Simulation summary

BLYP predicts that RbSr₂TaO₅ (space group Immm) has a calculated lowest direct bandgap of 3.571 eV.

hybrid DFT (HSE06) gives Ba₂HfSe₄ (space group I4/mmm) a calculated lowest direct bandgap of 1.380 eV.

LDA (VWN) predicts that ZrPtGe (space group F-43m) (-3% biaxial strain in the (001) plane) has a calculated lowest direct bandgap of 1.597 eV.

N12-SX predicts that Mg₃Zn₃S₂Te₃Se (space group Cm) (-2% uniaxial strain parallel to [010]) has a calculated lowest direct bandgap of 2.469 eV.

PBEsol+D3(BJ) predicts that Ca₂MgSe₃ (space group P3̄m1) has a calculated lowest direct bandgap of 3.035 eV.

hybrid DFT (HSE06) gives Ge₂SSeTe₂ (space group C2) (at the lattice parameters of Sn₂SSeTe₂) a calculated lowest direct bandgap of 1.140 eV.

rVV10 gives Hf₂TiSe₆ (space group R3̄) (remark: doubtful: the gap is so narrow that the bands may be crossed or inverted) a calculated lowest direct bandgap of 0.552 eV.

WC gives rocksaline MgMoN₂ a calculated lowest direct bandgap of 1.609 eV.

HSEsol gives 3R-WS₂ (external pressure of 1.5 GPa) a calculated lowest direct bandgap of 2.361 eV. As measured, WS2 (3R, R3m) at ambient pressure has a smallest direct gap of 2.06 eV (77 K, A exciton transition energy, exciton binding not added).

GW (G0W0 from HSE06) gives AuBS₂ (space group P2₁) a calculated lowest direct bandgap of 1.816 eV.

PBEsol0 gives FrCu₃S₂ (space group P3̄m1) a calculated lowest direct bandgap of 3.520 eV.

hybrid DFT (HSE06) gives Tl2ZnGeS4 (space group I-42m) a calculated lowest direct bandgap of 1.406 eV and a directional harmonic mean hole mass ⟨1/mh*⟩⁻¹ of 0.718 mₑ.

DFT (PBEsol) gives Al2S2Te (space group I41md) a calculated lowest direct bandgap of 2.623 eV.

B3PW91 gives antimonselite (Sb₂Se₃) (+2% uniaxial strain parallel to [001]) a calculated lowest direct bandgap of 2.061 eV. In experiments on unstrained Sb2Se3 (orthorhombic, Pnma), the smallest direct gap is 1.17 eV (298 K).

DFT (r2SCAN) gives WMo₂S₅Te (space group P3m1) (biaxial ε∥ = -0.5%, (0001) plane) (remark: doubtful: the gap is so narrow that the bands may be crossed or inverted) a calculated lowest direct bandgap of 0.833 eV.

DFT (PBEsol) gives InAl₃PSb₃ (space group Pmm2) a calculated lowest direct bandgap of 0.469 eV.

DFT (r2SCAN) gives Pb4CdSTe4 (space group R-3m) (+1.6% biaxial strain in the (0001) plane) a calculated lowest direct bandgap of 0.926 eV.

evGW@r2SCAN predicts that K₅CuO₄ (space group C2/m) has a calculated lowest direct bandgap of 3.274 eV.

GLLB-SC gives cubic AlN (space group F4̄3m) (-0.75% uniaxial strain parallel to [111]) a calculated lowest direct bandgap of 6.385 eV. Experimentally, AlN (F-43m) has a smallest direct gap of 5.93 eV (film, spectroscopic ellipsometry).

DFT-LDA gives bct Si (space group I4/mmm) (+0.75% uniaxial strain parallel to [001]) (remark: doubtful: the gap is so narrow that the bands may be crossed or inverted) a calculated lowest direct bandgap of 0.141 eV. As measured, unstrained Si (phase not stated) has a smallest direct gap of 3.4 eV (4.2 K, at Γ point).

HSE06+D3 predicts that GaBNAs (space group P6̄m2) (biaxial ε∥ = -2%, (0001) plane) has a calculated lowest direct bandgap of 0.627 eV, a ΔE vs. the undeformed cell of 23.96 meV/atom and a mean in-plane stress σ∥ (positive = tensile) of -11.94 GPa.

hybrid DFT (HSE06) gives Zn2Ga3AlO8 (space group R-3m) (+3% biaxial strain in the (0001) plane, other dimensions held) a calculated lowest direct bandgap of 4.254 eV.

SCAN gives AlTaO₄ (space group F4̄3m) (at the lattice parameters of AlVO₄) a calculated lowest direct bandgap of 5.521 eV.

RS-DDH+SOC gives GaAlN₂ (space group R3m) a calculated lowest direct bandgap of 4.260 eV.